Computed values

| compound | space group | theory | volume [Å³ per atom] | observed |
|---|---|---|---|---|
| Ba7Ir6O19 | C2/m | DFT (r2SCAN) | 14.5 | volume 14.58 Å³/atom (diffraction) |
| CuGeSbTeSe2 | R3m | hybrid DFT (HSE06) | 24.9 | - |
| YZr2N3 | P-3m1 | DFT (r2SCAN) | 12.8 | - |
| Mn2Ni8Ga3Al2Si | R-3m | DFT (r2SCAN) | 11.7 | - |
| Ni3Zn3Ge4 | Im-3m | DFT (r2SCAN) | 14.6 | - |
| CdZnAs4 | F222 | r²SCAN+rVV10 | 22.9 | - |
| SrCa5O6 | C2/m | PBE0 | 14.3 | - |
| Cd2Hf2(CN2)3N2 | R-3m | DFT (r2SCAN) | 12.7 | - |